First-principles data

BaSrPd2Pb6 (#38) | MACE-MPA-0 (machine-learned potential) | volume: 30.6 Å^3/atom
α-ZrI2 | HSE06+D3 | volume: 32.4 Å^3/atom; vs measured: volume 31.61 Å³/atom (diffraction)